First-principles data

| crystal | symmetry | system | functional | bulk modulus B [GPa] | measured |
|---|---|---|---|---|---|
| LiKBr2 | P4/mmm | - | DFT-PBEsol | 20 | - |
| Ti3MgB8 | P6/mmm | - | DFT-PBEsol | 233 | - |
| Ba | Im-3m | - | PET-OMAD-S (machine-learned potential) | 7 | bulk modulus 10.3 GPa (bcc, 298 K, annealed) |
| W2RuCu | I4/mmm | - | DFT-PBEsol | 290 | - |
| SnPbTe2 | P4/mmm | - | PET-OMAD-S (machine-learned potential) | 43 | - |
| delafossite copper scandium oxide | R-3m | - | DFT-PBEsol | 150 | - |
| Pt4TeS3 | I-42m | - | DFT-PBEsol | 128 | - |
| Ca3AsCl3 | Pm-3m | cell parameters taken from Ca3PCl3 | DFT (LDA) | 52 | - |
| rocksalt columbium carbide | - | at a pressure of 4 GPa | PET-OMAD-S (machine-learned potential) | 284 | NbC (Fm-3m): bulk modulus 307 GPa (initial value from lattice parameter compression, shock-based marker pressure scale, high-pressure X-ray diffraction) |
| Ca4Se3O | Pm-3m | - | PET-OMAD-S (machine-learned potential) | 56 | - |
| B2NP | Amm2 | - | GFN1-xTB (tight binding) | 169 | - |
| InAl2PAs2 | I-4m2 | - | DFT-PBEsol | 71 | - |
| SnGeO4 | I-4m2 | -3% biaxial strain parallel to (100) | DFT-PBEsol | 188 | - |
| CdZnO2 | P-4m2 | - | PET-OMAD-S (machine-learned potential) | 122 | - |
| NbAlC2 | P-6m2 | - | DFT-PBEsol | 230 | - |
| zinc-blende BP | F-43m | +2.4% uniaxial strain along [001] | DFT-PBEsol | 160 | unstrained BP (F-43m): bulk modulus 173 GPa |
| rock-salt PbTe | Fm-3m | - | DFT (LDA) | 49 | bulk modulus 45.6 GPa (rock salt, 0 K, ultrasonic wave velocity in single crystal) |
| TiTaAl2 | P4/mmm | - | DFT (r2SCAN) | 143 | - |
| B1 zinc monoxide | - | at a pressure of 6 GPa | DFT-PBEsol | 215 | ZnO (Fm-3m): bulk modulus 194 GPa (powder, 300 K, high-pressure X-ray diffraction) |
| Ti2CuAg | P3m1 | - | EAM (force field) | 105 | - |
| chlorargyrite (silver monochloride) | - | - | DFT-PBEsol | 57 | bulk modulus 44.1 GPa (298 K, adiabatic) |
| In2PAs | P3m1 | - | DFT-PBEsol | 60 | - |
| rocksalt calcium monosulfide | Fm-3m | - | PET-OMAD-S (machine-learned potential) | 62 | bulk modulus 56.7 GPa (oldhamite, isothermal, high-pressure XRD) |
| CuAu-I AlGaAs2 | - | - | DFT-PBEsol | 71 | - |
| NbTiHfN3 | I4mm | - | MACE-MPA-0 (machine-learned potential) | 269 | - |
| half-Heusler titanium cobalt antimonide | - | - | DFT-PBEsol | 157 | - |
| GaIn2PAs2 | I-4m2 | - | SevenNet-0 (machine-learned potential) | 52 | - |
| GaInN2 | P3m1 | - | DFT-PBEsol | 154 | - |
| VNbN2 | P-6m2 | - | PET-OMAD-S (machine-learned potential) | 305 | - |
| HfNbSi2 | R-3m | - | DFT (r2SCAN) | 137 | - |
| galena (PbS) | Fm-3m | - | DFT (LDA) | 65 | bulk modulus 62.2 GPa (galena, single crystal, 298 K, from single-crystal elastic constants) |
| 2H graphite (carbon) | - | +2.4% biaxial strain parallel to (0001) | rev-vdW-DF2 | 127 | unstrained C (graphite, P63/mmc): bulk modulus 35.8 GPa |